Simulation summary

rocksalt magnesium selenide in Fm-3m (+1.5% biaxial strain in the (110) plane) was studied in HSE06, where its calculated band gap equals 2.50 eV. In experiments on unstrained MgSe (zincblende, F-43m), the band gap is 4.0 eV.

AsCdGeP in R3m was studied in PBEsol (remark: without LO-TO splitting), where its top optical phonon equals 364 cm-1.

Al3As4GaInP in Cm was studied in HSE06, where its highest zone-centre vibration of the computed cell equals 420.1 cm⁻¹ and its energy of mixing from InAl4PAs4 and InGa4PAs4 in the Cm structure equals -0.741 meV/atom.

BaMgO6SrTe in Cm was studied in PBEsol, where its calculated band gap equals 2.37 eV.

Within PET-OMat-S (machine-learned potential), monoclinic Cu2GeS3 in Cc (-0.75% biaxial strain in the (001) plane) is found to have an energy relative to the unstrained cell of 0.952 meV/atom and a mean in-plane stress, positive in tension of -1.097 GPa.

BiCs2I6In in R-3 was studied in r²SCAN, where its hole mass (harmonic mean over directions) equals 0.095 m_e.

Cd3LiO4Rb in Cm was studied in HSE06, where its energy of formation equals -1.21 eV/atom.

Br2CdClRb in P21/m (+1.5% biaxial strain in the (001) plane, other dimensions held) was studied in TASK, where its calculated band gap equals 4.86 eV.

Ga5Ti3 in Pmmm was studied in PET-MAD-S 1.6 (machine-learned potential) (remark: without LO-TO splitting), where its top optical phonon equals 288 cm-1.

In4LiI5 in R-3m was studied in r²SCAN, where its lowest optical phonon at the zone centre (negative if imaginary) equals 22.41 cm⁻¹.

AlGaIn3Sb5 in R3m was studied in PBEsol, where its energy of formation equals -0.07 eV/atom.

CuAg3 in Pm-3m was studied in WC, where its bulk modulus equals 130 GPa.

Within PBEsol on HSE06 bands + spin-orbit coupling, carborundum (SiC) in P42/mnm is found to have an electron mobility at 300 K (mean over directions) of 1600 cm²/(V s), an electron mobility at 300 K (in the basal plane) of 1786 cm²/(V s) and an electron mobility at 300 K (in the strained plane, on average) of 1786 cm²/(V s). When SiC (4-layer polytype, P63mc) is measured, the electron mobility is 900 cm²/(V s) (300 K, handbook's upper value for pure samples). When SiC (4H, P63mc) is measured, the electron mobility is 950 cm²/(V s) (in the basal plane).

Within r²SCAN, YWN3 in R3c (at 2.5 GPa) is found to have a static permittivity of 67.5.

GaAlAsSb in P3m1 (-2.4% biaxial strain in the (0001) plane) was studied in HSE06, where its calculated band gap equals 0.91 eV.

BBaCu2P in I4mm was studied in OFR2, where its density of states within about 0.2 eV of the Fermi level equals 0.430 states/eV per atom.

MgAg2GeSe4 in I-4 (+1.6% uniaxial strain along [100]) was studied in r²SCAN, where its lowest optical phonon at the zone centre (negative if imaginary) equals 19.79 cm⁻¹.

Ag2PS4 in I-42m was studied in PET-OMat-S (machine-learned potential), where its elastic constant C11 equals 13.82 GPa, its elastic constant C12 equals 60.90 GPa, its elastic constant C13 equals 35.54 GPa, its elastic constant C33 equals 24.61 GPa and its elastic constant C44 equals 3.71 GPa.

Within LAK, PtRb2 in Fm-3m is found to have an energy of formation of -0.31 eV/atom.

Within r²SCAN, Mo3V in Fm-3m (remark: doubtful: two programs disagree under PBEsol) is found to have an electron-phonon coupling constant λ of 0.267.

Cd2Se3TeZn2 in Pm was studied in PBEsol, where its hole mass (harmonic mean over directions) equals 0.190 m_e, its shear modulus (Hill average) equals 19.22 GPa, its Young's modulus (Hill average) equals 51.50 GPa, its Poisson's ratio (Hill average) equals 0.340 and its longitudinal speed of sound in a polycrystal equals 3.748 km/s.

Al3GaIn2Sb6 in C222 was studied in BEEF-vdW (remark: doubtful: it includes the strain energy of another functional's geometry), where its energy of formation equals -0.12 eV/atom.

Ag2CdS4Zr in I-4 was studied in PBEsol, where its lowest optical phonon at the zone centre (negative if imaginary) equals 28.27 cm⁻¹.

Within r²SCAN, Au4Ga2La5Y in I4mm is found to have a density of 9.031 g/cm³, a mean distance to the nearest neighbour of 3.193 Å, a lattice constant a of 5.272 Å, a lattice constant c of 22.63 Å and a mean distance from the Ga site to its 14 nearest neighbours of 3.442 Å.